Compound & Space group & Method & Remark & Result & expt. \\
\hline
NbP & P-6m2 & revPBE & doubtful: it includes the strain energy of another functional's geometry & formation energy from the elements -1.0 eV atom⁻¹ & - \\
niccolite (NiAs) & - & PBEsol & - & atomic volume 14 Å3/atom & volume = 14.07 Å³/atom (diffraction) \\